Calculations on Ge1 Li1 Na1 O3 (space group C2/m, no. 12) with DFT (r2SCAN) yield a volume of 9.4 Å³ per atom.
Calculations on (SeOCl2)2(Cl2) (space group P-1) with r2SCAN+D4 yield a volume of 25.6 Å³ per atom.
When Bi2MoO6 (Pca21) is measured, the volume is 13.62 Å³/atom (diffraction). With r2SCANh, we obtain for Bi2MoO6 (space group Pca21) a volume of 13.9 Å³ per atom.
In the lab, Rb2S (Fm-3m) shows a volume of 37.31 Å³/atom (diffraction). Calculations on anti-PbCl2-type Rb2S with DFT (r2SCAN) yield a volume of 35.2 Å³ per atom.
Calculations on O4 Si1 V2 (space group Fd-3m, no. 227) with DFT-PBE yield a volume of 9.9 Å³ per atom.
Calculations on Ca6 Cd2 Ni1 (space group Immm, no. 71) with DFT (r2SCAN) yield a volume of 31.3 Å³ per atom.
With DFT-PBEsol, we obtain for Ca3HgTl (space group I4mm) a volume of 29.5 Å³ per atom.
Experiment gives Li3SbO4 (P2/c) a volume of 9.49 Å³/atom (293 K, diffraction). Calculations on Li3SbO4 (space group C2/m) with DFT (r2SCAN) yield a volume of 9.3 Å³ per atom.
Calculations on Mn1 N1 Sr1 (space group P4/nmm, no. 129) with DFT (r2SCAN) yield a volume of 18.6 Å³ per atom.
Calculations on Cr3 O8 (space group P-1, no. 2) with r2SCAN+U yield a volume of 13.7 Å³ per atom.
Calculations on N8 W5 Zn3 (space group R3m, no. 160) with DFT (r2SCAN) yield a volume of 10.1 Å³ per atom.
In experiments on Cr2 Fe1 S4 (Fd-3m), the volume is 17.83 Å³/atom (diffraction). With r2SCAN+rVV10, we obtain for Cr2 Fe1 S4 (space group C2/m, no. 12) a volume of 16.4 Å³ per atom.
With DFT (r2SCAN), we obtain for As1 Ba2 Co1 O6 (space group R-3m, no. 166) a volume of 13.0 Å³ per atom.
Calculations on Ca1 Li1 O4 Sb1 (space group P2/c, no. 13) with DFT (r2SCAN) yield a volume of 13.1 Å³ per atom.
With DFT (r2SCAN), we obtain for Ag1 As2 Na1 S4 (space group P1, no. 1) a volume of 22.3 Å³ per atom.
Calculations on Li2CaRu3P3 (space group P4/nmm) with DFT-PBEsol yield a volume of 16.2 Å³ per atom.
Calculations on Cs6RbPdTe2 (space group P1) with DFT-PBE yield a volume of 61.4 Å³ per atom.
With r2SCAN+U+rVV10, we obtain for Cl4 Cr1 I2 Mo1 (space group Fdd2, no. 43) a volume of 28.6 Å³ per atom.
Calculations on Pd2 Si1 Y3 (space group Pnma, no. 62) with DFT (r2SCAN) yield a volume of 22.5 Å³ per atom.
Calculations on Br1 Cr1 Mn1 Se2 (space group Pnma, no. 62) with r2SCAN+rVV10 yield a volume of 21.9 Å³ per atom.
Experiment gives Pb5S2I6 (C2/m) a volume of 35.26 Å³/atom (diffraction). With DFT-PBE, we obtain for Pb5S2I6 (space group C2/m) a volume of 39.0 Å³ per atom.
With hybrid DFT (HSE06), we obtain for Cl1 O3 Tl1 (space group R3m, no. 160) a volume of 19.2 Å³ per atom.
With DFT (r2SCAN), we obtain for KBeB2N3 (space group R-3c) a volume of 13.5 Å³ per atom.
Calculations on Br2 I1 In1 (space group C2/m, no. 12) with optB86b-vdW yield a volume of 39.8 Å³ per atom.